Simulation summary

When Ba (Im-3m) is calculated with PBEsol, the bulk modulus B is 9 GPa. When it is measured, the bulk modulus is 9.3 GPa (quoted experiment).

When Al5P4Sb (Imm2, No. 44) is calculated with GFN1-xTB (tight binding), the bulk modulus B is 71 GPa.